r2SCAN run on CoOsF6 (space group R-3), (11-20) surface, 13.0 Å film (remark: doubtful: the reference from which the result counts may be unsound) finished: γ_surf = 0.8 J/m2
HSE06 run on scheelite-type YVO4 (space group I41/a) finished: calculated max. energy gap near EF = 4.345 eV, calculated gap between the highest occupied and lowest unoccupied levels = 4.345 eV [measured: YVO4 (zircon, I41/amd): band gap = 3.8 eV (single crystal, optical absorption and reflectance)]
PBEsol+DMFT run on Sc2TiMnSi2 (space group P-4m2), (001) surface, 14.1 Å film finished: calculated band gap = 0.0 eV
HSE06 run on bismuth sulphide (space group R-3c), (0001) surface, t_film = 9.3 Å finished: ⟨dNN⟩ = 2.643 Å, slab thickness between the outermost nuclei = 7.775 Å, minimum distance between any two atoms = 2.552 Å
WC run on cesium lanthanum cadmium telluride CsLaCdTe3 (space group Cmcm), neutral lanthanum monovacancy (V_La), 36 atoms per supercell finished: calculated max. energy gap near EF = 0.468 eV, calculated gap between the highest occupied and lowest unoccupied levels = 0.070 eV
HISS run on RbAu2PSe4 (space group I222), (010) surface, t_film = 12.0 Å (remark: doubtful: it includes the strain energy of another functional's geometry) finished: γ_surf = 0.1 J/m2
HSE12s+SOC run on Au-Ga-Sn compound Au3GaSn (space group P21/m), (010) surface, t_film = 4.2 Å finished: calculated band gap = 0.0 eV
r2SCAN run on Ti-Nb-Ru compound Ti2Nb3Ru5 (space group C2/m), (100) surface, t_film = 19.4 Å finished: ⟨dNN⟩ = 2.587 Å, slab thickness between the outermost nuclei = 18.00 Å, minimum distance between any two atoms = 2.466 Å